Calculated properties

Compound & Symmetry & System & Theory & Remark & Result & experiment \\
\hline
hcp Zr & - & - & r²SCAN & - & DOS within ~0.2 eV of EF 0.884 states/eV per atom; mean Fermi speed 3.715 10⁵ m/s & - \\
body-centered cubic Ag & - & - & LDA & - & DOS within ~0.2 eV of EF 0.279 states/eV per atom; mean Fermi speed 13.78 10⁵ m/s & - \\
SnZnSe2 & - & sheet & r²SCAN & - & mean nearest-neighbour (NN) spacing 2.554 Å; vertical height h between the lowest and highest atoms 4.886 Å; lattice constant a 3.999 Å; average nearest-neighbor distance at the 3-coordinate Se site 2.554 Å & - \\
tetragonal MgZn₂O₃ & I4̄m2, tetragonal & +0.5% biaxial strain in the (100) plane & PET-MAD-S 1.6 (machine-learned potential) & - & V/N 11.9 Å^3/atom & - \\
Al3PAs2 & P3m1 & +4.5% shear strain between [11-20] and [0001] & LDA & - & me* 0.32 m_0 & - \\
wurtzite GaAs & P6₃mc, hexagonal & -0.75% biaxial strain in the (0001) plane & GFN1-xTB (tight binding) & without LO-TO splitting & highest Γ-point phonon frequency 223 cm-1 & GaAs (P63mc): highest zone-centre phonon = 267 cm⁻¹ (nanostructure, Raman scattering at room temperature) \\
hexagonal NbCrSe₂ & P6̄m2, hexagonal & -1% biaxial strain in the (10-10) plane & MACE-MPA-0 (machine-learned potential) & not the ground state & elastic strain energy 2.949 meV atom⁻¹; mean in-plane stress σ∥ (positive = tensile) -2.138 GPa & - \\
orthorhombic LiGe₃P₃ & Pmc2₁, orthorhombic & - & LDA & - & ρ 3.917 g cm⁻³; mean nearest-neighbour (NN) spacing 2.376 Å; lattice constant a 3.579 Å; b 7.656 Å; c-axis length 9.832 Å; average nearest-neighbor distance at the 6-coordinate Li site 2.724 Å & - \\
trigonal In₂GaS₃ & P3̄m1, trigonal & - & GGA-PBEsol & - & formation enthalpy -0.47 eV/atom & - \\
WReSe4 & P-6m2 & - & HSEsol & - & net magnetization 0.17 μ_B/atom & - \\
trigonal Te & P3₁21, trigonal & +1.5% biaxial strain in the (10-10) plane, other dimensions held & PBE+D3(BJ) & without LO-TO splitting & highest Γ-point phonon frequency 126 cm-1 & unstrained Te (crystalline tellurium (helical chains), P3121): highest zone-centre phonon = 144 cm⁻¹ (Raman spectroscopy) \\
orthorhombic Pb₂SnTiO₆ & Pmm2, orthorhombic & - & LDA & - & me* 0.64 m_0 & - \\
In₄TeSeS₂ & - & nanosheet, +2% uniaxial strain in its plane, at right angles to a shortest lattice vector & r²SCAN & doubtful & ionization potential (IP) 6.11 eV & - \\
ScPb2SbO6 & I4/mmm & - & GGA-PBEsol & - & lattice constant a 5.723 Å; c-axis length 8.092 Å; ρ 8.485 g cm⁻³; mean nearest-neighbour (NN) spacing 2.165 Å & - \\
rhombohedral Cs₂HgS₂O₆ & R3̄m, rhombohedral & - & MACE-MPA-0+D3(BJ) (machine-learned potential) & - & V/N 18.7 Å^3/atom & - \\
rhombohedral K₄ZnP₂ & R3̄m, rhombohedral & +1% biaxial strain in the (0001) plane, other dimensions held & GGA-PBEsol & doubtful & static relative permittivity 8.8 & - \\
cubic Ag₈S & F4̄3m, cubic & - & MACE-MPA-0 (machine-learned potential) & - & formation enthalpy 0.24 eV/atom & - \\
monoclinic Ir₃Co₅Si₈ & Cm, monoclinic & - & MACE-MPA-0 (machine-learned potential) & - & bulk elastic modulus 178 GPa & - \\
CsCl-type TlI & - & - & PET-OMAD-S (machine-learned potential) & doubtful: it includes the strain energy of another functional's geometry & energy relative to the Cmcm phase 14.99 meV atom⁻¹ & - \\
cubic PdFe₃ & Fm3̄m, cubic & - & EAM (force field) & without LO-TO splitting & highest Γ-point phonon frequency 252 cm-1 & - \\
tetragonal Zr₄CAs₄ & I4/mmm, tetragonal & -1.2% biaxial strain in the (001) plane & PET-OMat-S (machine-learned potential) & - & softest optical mode frequency at q = 0 (negative if unstable) 23.63 cm-1 & - \\
hexagonal BaAgBi & P6₃/mmc, hexagonal & at 0.5 GPa & r²SCAN & - & lattice constant a 4.968 Å; c-axis length 9.262 Å; ρ 7.618 g cm⁻³; mean nearest-neighbour (NN) spacing 3.141 Å; shortest Bi–neighbor distance in the first coordination shell 2.868 Å; d_max from Bi to its first coordination shell 2.868 Å & BaAgBi (P63/mmc) at ambient pressure: a = 4.949, c = 9.132 Å (powder XRD) \\
zincblende HgSe & - & +2.4% biaxial strain in the (111) plane & PBEsol+D3(BJ)-ATM & without LO-TO splitting & highest Γ-point phonon frequency 126 cm-1 & unstrained HgSe (F-43m): highest zone-centre phonon = 133 cm⁻¹ (90 K, Raman scattering) \\
rhombohedral ZnSnO₃ & R32, rhombohedral & -1% biaxial strain in the (0001) plane & PBEsol+D3 & - & calculated smallest direct gap 1.185 eV & unstrained ZnSnO3 (R-3): band gap = 3.7 eV (powder, optical absorption) \\